Computed values

SrH₂SiO₄ (I-42d)
functional: r2SCAN
V/N: 10.6 Å^3/atom

full-Heusler Co₂MnAl
functional: PBE
V/N: 11.6 Å^3/atom

LaMn₂O₆ (P-31m)
functional: r2SCAN
V/N: 12.1 Å^3/atom

LiF (lithium fluoride) (P6₃/mmc)
functional: r2SCAN
V/N: 8.0 Å^3/atom
observed: LiF (Fm-3m): volume 8.17 Å³/atom (diffraction)

TiFe₂Be (Fm-3m)
functional: r2SCAN
V/N: 11.1 Å^3/atom

PrMnSiH (P4/nmm)
functional: r2SCAN
V/N: 16.6 Å^3/atom

BeMo2O4 (Fd-3m)
functional: r2SCAN
V/N: 9.5 Å^3/atom

FeCrO₃ (R-3)
functional: r²SCAN+U
V/N: 9.9 Å^3/atom

MnSiN₂ (manganese silicon nitride) (Pna2₁)
functional: r2SCAN
V/N: 10.7 Å^3/atom
observed: volume 10.83 Å³/atom (diffraction)

Ba₂AlF₇ (P4₂/m)
functional: PBE
V/N: 17.7 Å^3/atom

Mn₂Co₁₃Be₃Si₂ (I4/mmm)
functional: r2SCAN
V/N: 10.4 Å^3/atom

cubic ferric fluoride (Pm-3m)
functional: r²SCAN+U
V/N: 14.3 Å^3/atom
observed: FeF3 (R-3c): volume 12.98 Å³/atom (diffraction)

Sr2MnO4 (I4/mmm)
functional: r2SCAN
V/N: 12.8 Å^3/atom
observed: volume 12.80 Å³/atom (diffraction)

HfRh (Pm-3m)
functional: PBEsol
V/N: 16.9 Å^3/atom
observed: volume 16.80 Å³/atom (diffraction)

CsCaBi (P4/nmm)
functional: r2SCAN
V/N: 45.6 Å^3/atom

Sr₂CoO₃ (P4₂/mcm)
functional: r2SCAN
V/N: 16.3 Å^3/atom